Calculated properties

According to SCAN, InBi$_2$ (P6/mmm, No. 191) (+1.6% uniaxial deformation along [1$\bar{1}$00], cell otherwise fixed) has a N(E) within ~0.2 eV of E$_F$ of 0.501 states/eV per atom. According to TM, NbIr$_2$Cu$_3$Al$_2$ (P3m1, No. 156) has a N(E) within ~0.2 eV of E$_F$ of 0.528 states/eV per atom. According to MS1, FeZn7 (Fm-3m) has a N(E) within ~0.2 eV of E$_F$ of 0.259 states/eV per atom, a spin polarization around the Fermi energy of -17.68 % and a max. atomic spin moment m$_s$ of 2.167 μ_B. At the DFT-LDA level, ditungsten boride (I4/mcm, No. 140) shows a N(E) within ~0.2 eV of E$_F$ of 0.592 states/eV per atom. At the MS2 level, D019 Fe$_3$Ge (P6$_3$/mmc, No. 194) shows a N(E) within ~0.2 eV of E$_F$ of 0.487 states/eV per atom, a spin polarization around the Fermi energy of -15.17 % and a max. atomic spin moment m$_s$ of 2.246 μ_B. In experiments on it, the ordered moment is 2 μB (hexagonal kagome, Mn3Sn type, for Fe). According to DFT-LDA, NiCo (Pm$\bar{3}$m, No. 221) has a N(E) within ~0.2 eV of E$_F$ of 1.816 states/eV per atom, a Fermi-surface average of v$_F$ of 2.003 10⁵ m/s, a spin polarization around the Fermi energy of -82.16 % and a max. atomic spin moment m$_s$ of 1.616 μ_B. When NiCo (alloy, Fm-3m) is measured, the ordered moment is 1.8 μB (for Co, neutron diffuse scattering). At the PBEsol+SOC level, MgRuCo$_2$C (P4/mmm, No. 123) shows a N(E) within ~0.2 eV of E$_F$ of 1.036 states/eV per atom, a max. atomic spin moment m$_s$ of 0.839 μ_B and a max. abs. orbital moment on a single atom of 0.032 μ_B. According to r2SCAN meta-GGA, YScAu$_2$Pb$_2$ (P3m1, No. 156) (remark: doubtful: the average over energy may be far from the value at the Fermi level itself, and can even change the other way) has a N(E) within ~0.2 eV of E$_F$ of 0.240 states/eV per atom.